Calculated properties

We ran HISS on AgZnVO$_{4}$ (I$\bar{4}$) (biaxially strained by -0.8% in the (100) plane) and found that its computed minimum direct band gap is 4.853 eV, its E(ε) − E(0) is 0.486 meV atom⁻¹ and its half-trace of the in-plane stress tensor (compression negative) is -0.633 GPa.
When SnTaAsO$_{6}$ (P312) is calculated with HISS, the computed minimum direct band gap is 3.512 eV and the hole effective mass (harmonic mean over directions) is 1.665 m₀.
We ran MN12-SX on AlB$_{2}$N$_{3}$ (P3m1) (under 5 GPa pressure) and found that its computed minimum direct band gap is 5.920 eV.
When Ca$_{3}$PbS$_{4}$ (P4/mmm) (under 2 GPa pressure) is calculated with HSE, the computed minimum direct band gap is 1.679 eV.
We ran HSE on Ba$_{2}$GaNbO$_{6}$ (Fm$\bar{3}$m) (biaxially strained by -3% in the (111) plane) and found that its computed minimum direct band gap is 4.802 eV.
When CdHgSSe (Pmm2) is calculated with PBE0, the computed minimum direct band gap is 1.462 eV.
We ran CAM-B3LYP on MgCd2Te3 (Cmc21) (on the lattice of MgHg2Te3) and found that its computed minimum direct band gap is 4.556 eV.
We ran HSE on ScGaAl$_{2}$N$_{4}$ (Cmmm) (+2% biaxial (100) strain at constant perpendicular cell length) and found that its computed minimum direct band gap is 3.580 eV.
When K$_{2}$TlCl$_{3}$ (Immm) (biaxially strained by +1.5% in the (100) plane) is calculated with r²SCAN, the computed minimum direct band gap is 4.395 eV.
We ran HSE on wurtzite SiC (-0.5% uniaxial deformation along [11$\bar{2}$0]) and found that its computed minimum direct band gap is 5.129 eV. In experiments on unstrained SiC (3C, F-43m), the smallest direct gap is 6.0 eV (298 K).
We ran DSH on Al$_{2}$Te$_{3}$ (Imm2) and found that its computed minimum direct band gap is 2.009 eV. In experiments on Al2Te3 (hexagonal, P63mc), the band gap is 2.3 eV.
We ran DD-r²SCANH on ZnAl$_{2}$SnO$_{6}$ (R3) and found that its computed minimum direct band gap is 5.969 eV.
We ran HSE on PbLa$_{2}$SnO$_{6}$ (R3) and found that its computed minimum direct band gap is 3.969 eV.
When Sr$_{3}$Sc$_{2}$Ag$_{2}$O$_{5}$Se$_{2}$ (I4/mmm) is calculated with r²SCAN+D3(BJ), the computed minimum direct band gap is 1.825 eV. In the lab, it shows a band gap of 2.4 eV (polycrystal, 295 K, diffuse reflectance).
We ran HSE06+D3(BJ) on ZrS2 (R-3m) (+2% biaxial strain in the (0001) plane, other dimensions held) and found that its computed minimum direct band gap is 2.317 eV.
We ran revM11 on In2AlN3 (P3m1) (-1.5% uniaxial strain along [0001]) and found that its computed minimum direct band gap is 6.878 eV.
We ran HSE on Al$_{4}$BNAs$_{4}$ (R3m) (keeping the Al$_{4}$BNP$_{4}$ lattice) and found that its computed minimum direct band gap is 0.429 eV.
When Ag3P11 (Cm) is calculated with r²SCAN+rVV10, the computed minimum direct band gap is 1.371 eV.
When ScCuSe$_{2}$ (P$\bar{3}$m1) is calculated with LDA (remark: doubtful: the gap is so narrow that the bands may be crossed or inverted), the computed minimum direct band gap is 0.619 eV.
We ran OFR2 on MgCd$_{2}$HgSe$_{4}$ (I$\bar{4}$2m) (biaxially strained by -2.4% in the (001) plane) and found that its computed minimum direct band gap is 0.838 eV.
When HfSH$_{2}$ (R3m) is calculated with HSE12s, the computed minimum direct band gap is 1.200 eV.
We ran HSE on rhombohedral BS and found that its computed minimum direct band gap is 4.305 eV.
We ran vdW-DF-cx on SrMg$_{2}$As$_{2}$ (P$\bar{3}$m1) (+4.5% uniaxial deformation along [0001]) and found that its computed minimum direct band gap is 1.372 eV.
When CaAl2C2 (P-3m1) is calculated with LDA, the computed minimum direct band gap is 1.875 eV.
We ran GGA-PBEsol on CaIn$_{2}$Se$_{4}$ (I422) and found that its computed minimum direct band gap is 1.617 eV.
We ran HSE06+D3(BJ) on WMo$_{2}$S$_{4}$Te$_{2}$ (Cm) (+2% uniaxial deformation along [010]) and found that its computed minimum direct band gap is 1.692 eV.
When WMoO$_{6}$ (R3m) (under 4 GPa pressure) is calculated with r²SCAN (remark: doubtful: two programs disagree under PBEsol), the computed minimum direct band gap is 2.285 eV.
When β′-MoO$_{3}$ is calculated with HSE, the computed minimum direct band gap is 2.492 eV. Experiment gives MoO3 (orthorhombic alpha-MoO3, Pnma) a smallest direct gap of 3.2 eV (nanostructure, diffuse reflectance spectroscopy).
When Al2SiTe (I-42d) is calculated with HSE, the computed minimum direct band gap is 1.591 eV and the hole effective mass (harmonic mean over directions) is 0.262 m₀.
When AgNCO (P2$_{1}$/m) (-3% uniaxial deformation along [100]) is calculated with r²SCAN+D3(BJ)-ATM, the computed minimum direct band gap is 3.528 eV.
We ran HSE on B$_{4}$P$_{3}$N (Imm2) and found that its computed minimum direct band gap is 1.196 eV.
When tetragonal GeO$_{2}$ is calculated with HISS, the computed minimum direct band gap is 5.077 eV. When it is measured, the band gap is 4.68 eV (rutile, 10 K, optical absorption).